Computed values

DFT (PBEsol) run on A-type Lu2O3 finished: volume per atom = 13 A^3/atom; vs measured: Lu2O3 (I213): volume = 14.02 Å³/atom (diffraction)
AM05 run on trigonal ordered Ta0.5Nb0.5Co2 (No. 164) (remark: doubtful) finished: volume per atom = 12 A^3/atom
DFT (PBEsol) run on tetragonal perovskite TiSnO3 finished: hole eff. mass (directional harmonic avg.) = 0.459 m_0, VRH shear modulus G = 38.39 GPa, polycrystalline Young's modulus (Hill) = 98.72 GPa, C11 = 198.7 GPa, C12 = 89.75 GPa
HSE06+D3(BJ) run on triclinic C12H16Cl2AuN4O8 (No. 2) finished: formation enthalpy = -0.1 eV per atom
DFT (PBEsol) run on Co3Ni4Pd (P2/m) finished: net magnetization = 1.0 μ_B/atom
DFT (PBEsol) run on tetragonal In4BaGeSi2 (No. 123) finished: DOS within ~0.2 eV of EF = 0.435 states/eV per atom
HSE06 hybrid DFT run on trigonal GaSc4YN6 (No. 156) finished: C33 = 438.8 GPa, C44 = 115.3 GPa, νH = 0.248, speed of sound (longitudinal, polycrystalline) = 8.628 km/s, polycrystalline transverse sound velocity = 4.995 km/s, θD from the mean sound velocity = 731.6 K
PBEsol+D3 run on triclinic C28H12F4N4O2S2 (No. 2), at 3 GPa finished: calculated band gap = 0.3 eV
mTASK run on orthorhombic AlAu3 (No. 71) finished: optical reflectivity at a wavelength of 589 nm = 69.22 %, index of refraction n for 589 nm light = 1.976, 589 nm extinction coefficient = 4.102, index of refraction n for 193 nm light = 1.477, 193 nm extinction coefficient = 1.506
r2SCAN meta-GGA run on ScCu2Al3 (P6/mmm), on the lattice of YCu2Al3 finished: DOS within ~0.2 eV of EF = 0.281 states/eV per atom
DFT (PBEsol) run on orthorhombic Co5Ti3 (No. 65), +0.5% uniaxial strain along [001] finished: longest Co–X distance (X = first-shell neighbor) = 2.780 angstrom, average transverse strain = -0.171 %
DFT (PBEsol) run on tetragonal CuKC2 (No. 123) finished: K0 = 36 GPa
DFT (PBEsol) run on monoclinic Sn4CuCo2Ni (No. 12) finished: K0 = 125 GPa
r²SCAN+D3(BJ) run on triclinic C6H4F8N2O6 (No. 2), at 2 GPa (remark: doubtful) finished: hole eff. mass (directional harmonic avg.) = 4.005 m_0
SevenNet-l3i5 (machine-learned potential) run on trigonal AgPtF6 (No. 163) finished: VRH shear modulus G = 8.53 GPa, polycrystalline Young's modulus (Hill) = 22.70 GPa, relative energy E_rel (reference: R-3 structure) = -0.22 meV atom⁻¹, νH = 0.331, speed of sound (longitudinal, polycrystalline) = 2.415 km/s, polycrystalline transverse sound velocity = 1.214 km/s
r2SCAN meta-GGA run on tetragonal Sn2Mn (No. 140), +2.4% biaxial strain in the (110) plane finished: unit-cell parameter a = 6.783 angstrom, unit-cell parameter c = 5.790 angstrom, mass per unit volume = 7.294 g/cm3, average nearest-neighbor distance ⟨dNN⟩ = 2.907 angstrom, d_min(Sn–first shell) = 2.886 angstrom, longest Sn–X distance (X = first-shell neighbor) = 3.661 angstrom; vs measured: unstrained Sn2Mn (CuAl2 (C16) type, I4/mcm): a = 6.659 Å (X-ray diffraction)
GFN1-xTB (tight binding) run on trigonal AlIn2P2As (No. 156), +0.8% biaxial strain in the (0001) plane finished: strain energy = 1.088 meV atom⁻¹, direction-averaged in-plane stress σip (positive for tension) = 0.865 GPa
SevenNet-0 (machine-learned potential) run on tetragonal Hg3PbTe4 (No. 121) finished: volume per atom = 40 A^3/atom
r2SCAN meta-GGA run on TaNbIr6 (P-6m2), +3% biaxial strain in the (0001) plane finished: lattice strain Δd/d0 of the (0001) planes = -1.671 %
DFT-LDA run on trigonal PdCs2TeO6 (No. 164) finished: formation enthalpy = -1.4 eV per atom
Hartree-Fock run on tetragonal CdBa2Se2F2 (No. 115) finished: median photon energy of the optical transitions = 13.72 eV
DFT (PBEsol) run on rhombohedral Ge4SnSTe4 (No. 166), at 0.5 GPa finished: volume per atom = 25 A^3/atom
r2SCAN meta-GGA run on BaV2SnO6 (P4/mmm) finished: formation enthalpy = -2.5 eV per atom
MACE-MPA-0 (machine-learned potential) run on trigonal NiPt2PdGe2 (No. 156) (remark: without LO-TO splitting) finished: highest phonon wavenumber at q = 0 (without LO–TO splitting) = 229 cm⁻¹
r2SCAN meta-GGA run on MoWN2 (P-6m2) finished: volume per atom = 10 A^3/atom
HSE06 hybrid DFT run on monoclinic Bi2Ti6O (No. 12) finished: calculated band gap = 0.0 eV
PET-OMat-S (machine-learned potential) run on tetragonal Pt3Pd3Ta2Mg4 (No. 123) finished: VRH shear modulus G = 51.08 GPa, polycrystalline Young's modulus (Hill) = 134.8 GPa, C11 = 174.3 GPa, C12 = 84.37 GPa, C13 = 112.6 GPa, C33 = 158.1 GPa
DFT-LDA run on PtCu8 (I4/mmm) finished: DOS within ~0.2 eV of EF = 0.289 states/eV per atom
TPSS run on monoclinic InGaAl8As4Bi6 (No. 6) finished: calculated band gap = 0.0 eV
r2SCAN meta-GGA run on rhombohedral ordered In0.5Al0.5Te (No. 166) (remark: doubtful: two programs disagree under PBEsol) finished: unit-cell parameter c = 23.25 angstrom
HSE06 hybrid DFT run on cubic Cr7CaO12 (No. 204) finished: calculated band gap = 0.0 eV
DFT (PBEsol) run on CuSnBi (R-3m), at 1.5 GPa finished: volume per atom = 23 A^3/atom